Computed values

| crystal | symmetry | functional | V/N [A^3/atom] | measured |
|---|---|---|---|---|
| Ba2HgO2Cl2 | C2/m, No. 12 | optB86b-vdW | 24.4 | - |
| Ba3CrO6 | Cmc21 | DFT (r2SCAN) | 20.2 | - |
| KBaPSe4 | Pnma | r2SCAN+rVV10 | 30.9 | volume 30.97 Å³/atom (diffraction) |
| PrFeGe3 | I4mm, No. 107 | DFT (r2SCAN) | 18.9 | - |